- Li2RaGeSe4 (I-42m), +1.6% biaxial strain in the (001) plane: HSE06 lowest optical phonon frequency at Γ (imaginary shown as negative) 56.00 cm-1
- TiOsCoGa (F-43m), on the lattice of TiFeCoGa: GGA-PBEsol (remark: without LO-TO splitting) ω_max(Γ) 313 cm-1
- CsCl-type CoSi (Pm-3m), -0.5% uniaxial strain along [001]: GGA-PBEsol net magnetic moment μ 0.2 μ_B/atom
- Mg2Cd2HgSe5 (Imm2): TASK directionally averaged hole effective mass (harmonic mean) 0.489 m_e
- InScCu2 (Immm): HSE06 calculated bandgap 0.0 eV
- SrGeO3 (Pm-3m): r²SCAN atomic volume 11 Å3/atom [lab value: SrGeO3 (C2/c): volume = 15.91 Å³/atom (293 K, diffraction)]
- W2SiGe3 (Amm2): r2SCAN-L formation energy from the elements 0.1 eV/atom
- MgPt4AgSb (P4/mmm): r²SCAN phonon-limited basal-plane resistivity at 300 K 8.051 μΩ cm, phonon-limited resistivity along the c axis at 300 K 6.633 μΩ cm, electron-phonon coupling parameter 0.190, average distance an electron travels between collisions at 300 K 20.07 nm
- BaCu3O4 (Cmmm): r²SCAN formation energy from the elements -1.3 eV/atom
- SrPb4S5 (Immm): LDA formation energy from the elements -1.0 eV/atom
- Al4CO4 (Cmc21), -0.5% biaxial strain in the (001) plane: r²SCAN energy relative to the unstrained structure 0.502 meV per atom, mean in-plane stress σ_∥ (positive = tensile) -1.304 GPa
- Cs2CuPbF6 (Fm-3m): AM05+U+SOC mean density of states in a window of roughly ±0.2 eV centred on E_F 0.338 states/eV per atom, maximum local spin moment 0.665 μB, max. abs. orbital moment on a single atom 0.104 μB
- K3NaMoWO8 (P3m1), +1% uniaxial strain along [11-20]: r2SCAN+D3(BJ)-ATM atomic volume 17 Å3/atom
- NaCuS (P-6m2): LDA bulk modulus B_0 60 GPa
- Mn4Zn3GaGe4 (Amm2): r²SCAN mean bond length at the Zn site for 9-fold coordination 2.672 Å
- Hf6MoWCo4 (I4/mmm): PET-OMat-S (machine-learned potential) atomic volume 17 Å3/atom
- Ge3La2S6 (R3m): HISS calculated bandgap 0.0 eV
- scheelite-type BaWO4 (I41/a): r²SCAN calculated direct band gap 5.288 eV
- In3P2Sb (I-4m2), at 3 GPa: r²SCAN (V − V_0)/V_0 -4.525 %
- B19 VPt (Pmma), +4.5% uniaxial strain along [001]: LAK mean density of states in a window of roughly ±0.2 eV centred on E_F 1.066 states/eV per atom, Fermi velocity averaged over the Fermi surface 3.073 10⁵ m/s, energy relative to the unstrained structure 25.33 meV per atom, uniaxial tensile stress (negative in compression) 11.76 GPa
- HgSnSbBi (R3m): PET-OMat-S (machine-learned potential) (remark: without LO-TO splitting) ω_max(Γ) 151 cm-1
- BaCu3B2 (P6/mmm): PET-MAD-S 1.6 (machine-learned potential) bulk modulus B_0 112 GPa
- full-Heusler Co2FeAl, -3.6% uniaxial strain along [001], other dimensions held: PBEsol+SOC net magnetic moment μ 1.2 μ_B/atom [lab value: unstrained Co2FeAl (Fm-3m): saturation moment per atom = 1.38 μB (at 4.2 or 5 K)]
- LiCuZnSnS2Se2 (P1): r²SCAN formation energy from the elements -0.8 eV/atom